First-principles data

crystal, symmetry, system, functional, remark, result, observed
BaSi₂ (112̄0), "P6/mmm, No. 191", t_film = 4.1 Å, r2SCAN+SOC, doubtful: it includes the strain energy of another functional's geometry, surface energy 0.55 J/m², -
As₂CrO₆, "P3̄1m, No. 162", -, DFT (PBEsol), doubtful, energy of formation -1.34 eV per atom, -
BN, Fmm2, "sheet, 2 layers", r2SCAN meta-GGA, -, mean electron mass 0.44 electron masses, -
ordered TiSi₀.₅Ge₀.₅, "Pmmm, No. 47", -, DFT (PBE), -, density of states within about 0.4 eV of the Fermi level 0.660 states/eV per atom, -
KRb₂AgCr₂O₈, "P3̄m1, No. 164", -, DFT (PBE), -, volume 17.6 Å³ per atom, -
HgTe, P3221, "(10-10) surface, 6.8 Å film", DFT (PBE), -, electron affinity 4.12 eV, HgTe (F-43m): electron affinity 5.5 eV
NaLiNb₂O₆, "R3, No. 146", -, DFT (PBEsol), -, calculated widest gap near the Fermi level 4.029 eV; calculated gap between filled and empty levels 4.029 eV, -
Hf₃SSe₅, "P3m1, No. 156", "neutral Se vacancy (site 4 of 5), 36-atom cell, μi = μi(pure element)", r2SCAN+rVV10, doubtful: it includes the strain energy of another functional's geometry, defect formation energy 4.15 eV, -
ScCu₂N₂I (112̄0), "P6̄m2, No. 187", t_film = 6.5 Å, DFT-LDA, doubtful: it includes the strain energy of another functional's geometry, surface energy 0.74 J/m², -
RuCuAl₄ (100), "P4/nmm, No. 129", t_film = 4.1 Å, DFT (PBE), -, surface energy 1.31 J/m², -
BiBr₃, "C2/m, No. 12", "ultrathin sheet, 1L", PBEsol+D3(BJ), -, electron affinity 4.25 eV, -
Ga₂Al₂N₂AsP, "P2, No. 3", -, r2SCAN meta-GGA, -, highest zone-centre vibration of the computed cell 546.5 cm⁻¹; energy of mixing from GaAlNAs and GaAlNP in the P2221 structure 4.207 meV/atom, -
SnSi₂Ge₃, "Cm, No. 8", -, DFT (PBEsol), without LO-TO splitting, top optical phonon 457 cm⁻¹, -
Sn₄S₄SeTe₃, "Cm, No. 8", "neutral Te vacancy (site 2 of 3), 24-atom supercell", DFT (PBE), -, density of states within about 0.4 eV of the Fermi level 0.244 states/eV per atom, -
rock-salt BaS, "Fm3̄m, No. 225", -, AM05, -, highest zone-centre vibration of the computed cell 172.2 cm⁻¹, -
HfPdBi, I4mm, "neutral Bi-on-Hf antisite, 27-atom cell, from the pure elements", PET-OMat-S (machine-learned potential), -, defect formation energy 0.70 eV, -
Pt3Al, P4/mbm, "neutral Al vacancy, 32-atom cell", r2SCAN meta-GGA, -, density of states within about 0.4 eV of the Fermi level 0.598 states/eV per atom, -
W5Mo2, Fmmm, "(100) surface, 7.9 Å film", EAM (force field), -, surface energy 2.84 J/m², -
B2 CsI (110), -, t_film = 19.1 Å, DFT (PBE), doubtful: it includes the strain energy of another functional's geometry, surface energy 0.09 J/m², -
NbCl₄, "C2/m, No. 12", -, PBE+D3(BJ), -, lattice constant a 11.66 Å; lattice constant b 6.787 Å; lattice constant c 8.158 Å; density 3.240 g/cm³; mean distance to the nearest neighbour 2.375 Å; β of the conventional cell 131.8 °, "b = 6.838 Å (powder X-ray diffraction, on the paper's own axes), density 3.2 g/cm³ (monoclinic, 298 K)"
TiSiO4, Cmmm, -, DFT-LDA, doubtful, lowest optical phonon at the zone centre (negative if imaginary) 115.1 cm⁻¹; mean electronic relative permittivity 5.728, -
alpha-GeTe (112̄0), -, t_film = 12.5 Å, DFT (PBEsol), -, calculated smallest direct gap 0.624 eV, -
PbBr₂, "R3̄m, No. 166", "ultrathin sheet, 3L", r2SCAN+rVV10, -, calculated band gap 3.02 eV, bulk PbBr2 (Pnma): band gap 4.23 eV (from exciton spectrum)
HfN, P63/mmc, "(10-10) surface, 5.5 Å film", DFT-LDA, doubtful, density of states within about 0.2 eV of the Fermi level 0.332 states/eV per atom, -